Simulation summary

rev-vdW-DF2 run on Ru (R-3m) finished: volume = 14 Å³ per atom [measured: Ru (P63/mmc): volume 13.55 Å³/atom (diffraction)]
r²SCAN run on ZrTaAlC (P6̄m2, #187) finished: resistivity from phonons at 300 K (in the basal plane) = 34.56 μΩ cm, resistivity from phonons at 300 K (along c) = 55.34 μΩ cm, electron-phonon coupling constant λ = 0.521, electrons' mean free path at 300 K = 5.452 nm
GGA-PBEsol run on Ni₂Sn₃ (P6₃/mmc, #194) (remark: without LO-TO splitting) finished: highest zone-center phonon frequency = 217 cm⁻¹
PET-MAD-S 1.6 (machine-learned potential) run on Zr₅Mo (Cmmm, #65) finished: formation energy = 0.0 eV per atom
HSE06+BSE run on Li₃PO₄ (I4̄2m, #121) finished: binding energy of the lowest direct exciton = 1.560 eV, energy of the lowest bright exciton = 7.824 eV, refractive index at 589 nm with excitons = 1.644 [measured: Li3PO4 (Pmn21): refractive index 1.567 (at 589 nm, greatest principal value, optical mineralogy)]
TM run on LaYGa₂In₂ (P3̄m1, #164) (remark: doubtful: it includes the strain energy of another functional's geometry) finished: formation energy = -0.6 eV per atom
r²SCAN run on Y₂ScInN₄ (Pmmm, #47) finished: formation energy = -1.5 eV per atom
AM05 run on Zr₂Ti₂GeSi (P4mm, #99) finished: computed band gap = 0.0 eV
Stillinger-Weber (force field) run on HgZn₃S₃Te (R3m, #160) finished: shear modulus (Hill average) = 24.27 GPa, Young's modulus (Hill average) = 67.14 GPa, elastic constant C11 = 143.7 GPa, elastic constant C12 = 79.16 GPa, elastic constant C13 = 79.23 GPa, elastic constant C33 = 108.1 GPa
r2SCAN+SOC run on Mg₃Cu₂Tl (P4/mmm, #123) finished: volume = 18 Å³ per atom
r²SCAN run on CsZnTlF4 (I4mm) finished: density = 6.227 g/cm³, mean distance to the nearest neighbour = 2.260 Å, lattice constant a = 4.179 Å, lattice constant c = 14.62 Å, mean distance from the Zn site to its 6 nearest neighbours = 2.048 Å
GGA-PBEsol run on Na₂LiAs₉ (C2/m, #12) finished: volume = 21 Å³ per atom
GGA-PBEsol run on ordered TiSi₀.₅Sn₀.₅ (I4̄m2, #119) finished: formation energy = -0.4 eV per atom
SevenNet-l3i5 (machine-learned potential) run on YTiNi₄Ga₂ (P6̄m2, #187) finished: lowest optical phonon at the zone centre (negative if imaginary) = 68.52 cm⁻¹
vdW-DF3-opt2 run on Y₂AuZn (Pm, #6) finished: volume = 23 Å³ per atom
r²SCAN run on cubic BaSnO₃ finished: static dielectric constant = 18 [measured: static permittivity 20 (perovskite, ceramic, 293 K, at 1 MHz)]
r2SCAN+rVV10 run on Hf2TiTe6 (C2/m) finished: density = 7.270 g/cm³, mean distance to the nearest neighbour = 2.826 Å, lattice constant a = 15.10 Å, lattice constant b = 3.907 Å, lattice constant c = 9.538 Å, β of the conventional cell = 108.2 °
LAK run on alpha′-Ag₃In, uniaxial strain ∥ [111]: +1%, transverse dimensions constant finished: density of states within about 0.2 eV of the Fermi level = 0.318 states/eV per atom, mean Fermi velocity = 12.18 10⁵ m/s
GGA-PBEsol run on TaRuAl (I4mm), on the lattice of MoRuAl finished: density of states within about 0.2 eV of the Fermi level = 0.632 states/eV per atom, mean Fermi velocity = 3.077 10⁵ m/s, Drude plasma energy (mean over directions) = 3.756 eV, Drude plasma energy (in the basal plane) = 3.743 eV, Drude plasma energy (along c) = 3.784 eV, resistivity times mean free path, ρλ (mean over directions) = 11.90 10⁻¹⁶ Ω m²
GGA-PBEsol run on BaSrAg2S2Se (Cm), at 2 GPa finished: lowest optical phonon at the zone centre (negative if imaginary) = 58.83 cm⁻¹
PET-MAD-S 1.6 (machine-learned potential) run on HgBeZnTe₃ (P3m1, #156) finished: formation energy = -0.4 eV per atom
r²SCAN run on MgHgSn₂As₄ (I4̄, #82) finished: volume = 28 Å³ per atom
PET-OMAD-S (machine-learned potential) run on CaZrN₂ (R3̄m, #166) finished: volume = 13 Å³ per atom
PET-OMat-S (machine-learned potential) run on La₂NiZn (Amm2, #38), +1.5% isotropic strain within the (001) plane finished: energy relative to the unstrained cell = 1.713 meV/atom, mean in-plane stress, positive in tension = 0.731 GPa
DD-r2SCANH run on AgCd₂InS₄ (I4̄2m, #121), -4.5% isotropic strain within the (001) plane finished: computed band gap = 2.1 eV
MGGAC run on HfTaSeTe₃ (P1, #1) finished: computed band gap = 0.0 eV
PET-OMat-S (machine-learned potential) run on SiWCN (P3m1, #156) finished: elastic constant C44 = 77.65 GPa, Poisson's ratio (Hill average) = 0.301, longitudinal speed of sound in a polycrystal = 6.566 km/s, transverse speed of sound in a polycrystal = 3.502 km/s, elastic Debye temperature = 522.7 K
AM05 run on ordered Sn₀.₁₂₅Ge₀.₁₂₅Si₀.₇₅ (R3m, #160) finished: computed smallest direct gap = 0.230 eV
r²SCAN run on WInO4 (Cmmm), +3% biaxial strain in the (001) plane finished: longest distance from In to its first shell of neighbours = 2.218 Å, strain normal to the (001) plane = -2.615 %
PET-OMAD-S (machine-learned potential) run on SnSi3 (P-3m1), on the lattice of GeSi3 (remark: without LO-TO splitting) finished: highest zone-center phonon frequency = 526 cm⁻¹
r2SCAN+D3(BJ) run on LiAgCu (P3m1, #156) finished: computed band gap = 0.0 eV
HSE run on Sc₂GeSb₂Te₇ (P3̄m1, #164), +2% isotropic strain within the (0001) plane finished: computed smallest direct gap = 0.866 eV